Calculated properties

KOsBr5 (space group Cmmm, No. 65) by r2SCAN -> largest atomic moment 1.63 μB, magnetisation 0.00 T, size of the spin polarisation at Fermi level 0.0 %
BaWF6 (space group C2/m, No. 12) by r²SCAN+U -> volume 15 Å³/atom
ClF3 (space group P1, No. 1) by r²SCAN+rVV10 -> calculated least direct gap 3.04 eV
Ti2Ta3WOs4 (space group R-3m, No. 166) by PBE -> net moment 0.0 μB/atom
KYbLuF6 (space group P-6, No. 174) by the free ion's multiplets -> free f ion's effective moment at 300 K 0.00 μB
ScCoH6 (space group C2/c, No. 15) by r2SCAN -> density 3.46 g/cm³, energy above competing phases 56 meV/atom, cohesive energy 3.12 eV/atom
Cs3BP2 (space group R-3m, No. 166) by r²SCAN+rVV10 -> density 3.80 g/cm³, energy above competing phases 14 meV/atom, cohesive energy 3.20 eV/atom; vs experiment: Cs3BP2 (monoclinic): density 3.548 g/cm³ (single crystal, X-ray density)
RbNbF6 (space group R-3, No. 148) by r2SCAN -> volume 16 Å³/atom
CaLa2Ni2 (space group R-3m, No. 166) by r2SCAN -> largest atomic moment 0.27 μB, magnetisation 0.03 T, size of the spin polarisation at Fermi level 8 %, lead of parallel spins over the best other order 7.6 meV per magnetic atom
K2Cd3Sn2 (space group I213), no spin by r2SCAN -> energy of formation -0.1 eV/atom
Y2NiPt (space group Pmc21) by r2SCAN -> net moment 0.0 μB/atom
BaNd2MnS5 (space group I4/mcm, No. 140) by r2SCAN -> volume 24 Å³/atom; vs experiment: volume 23.64 Å³/atom (diffraction)
Ba2FeNbO6 (space group Fm-3m) by r2SCAN -> density 6.45 g/cm³, energy above competing phases -26 meV/atom, cohesive energy 6.07 eV/atom
CaO2 (space group Pa-3, No. 205) by HSE06 -> calculated least direct gap 5.73 eV
As2SeS2 (space group Cmc21, No. 36) by r²SCAN+rVV10 (remark: without LO-TO splitting) -> top optical phonon 380 cm-1
TiSnO3 (space group R3m, No. 160) by HSE06 -> calculated band gap 2.6 eV; vs experiment: TiSnO3 (R-3): band gap 1.82 eV (powder, diffuse reflectance)
Li2AuF5 (space group I4/mcm, No. 140) by HSE06 -> energy of formation -2.1 eV/atom
Th3C2S2 (space group R-3m, No. 166) by r²SCAN+rVV10 -> energy of formation -1.1 eV/atom
MoIrP (space group P-62m, No. 189) by PBE -> density 12.48 g/cm³, energy above competing phases 65 meV/atom, cohesive energy 6.21 eV/atom, states at Fermi level 0.29 per eV per atom
Cu3PSeS3 (space group Pmn21, No. 31), gap: HSE06, wavelength: 589, thickness: 500 by r²SCAN+rVV10 with independent particles and HSE06's gap -> spread of the onset of absorption between polarisations 0.13 eV, absorption coefficient at 589 nm 1.10 per μm, limiting solar efficiency of a film 500 nm thick 19.1 %, electronic permittivity by independent particles 8.46
ordered W0.5Mo0.5Cl3 (space group F222, No. 22) by r²SCAN+U+rVV10 -> volume 24 Å³/atom
Cs5AgAs2 (space group R-3m, No. 166) by HSE06 -> calculated band gap 1.5 eV
EuAlO2F (space group P4/mmm) by r²SCAN+U, with Eu²⁺ and U = 5 eV -> position of the lowest empty 4f level by r2SCAN+U 11.5 eV, position of the highest filled 4f level by r2SCAN+U 1.2 eV
Co3IrBe4 (space group Cmmm, No. 65) by PBE -> largest atomic moment 0.46 μB, magnetisation 0.21 T, size of the spin polarisation at Fermi level 55 %, lead of parallel spins over the best other order 11 meV per magnetic atom